DFT results

Task: estimate the rSCAN result for MoGeSi (I4mm) (+4.5% uniaxial strain along [110]).
Answer: computed VBM–CBM gap 0.00 eV

Task: estimate the DFT-r2SCAN result for orthorhombic NbScO4 (No. 65) (strained +2.4% in shear between [100] and [001]).
Answer: computed VBM–CBM gap 2.55 eV
Experimentally, unstrained NbScO4 (monoclinic wolframite-type, P2/c) has a band gap of 4.8 eV (powder, UV-vis diffuse reflectance).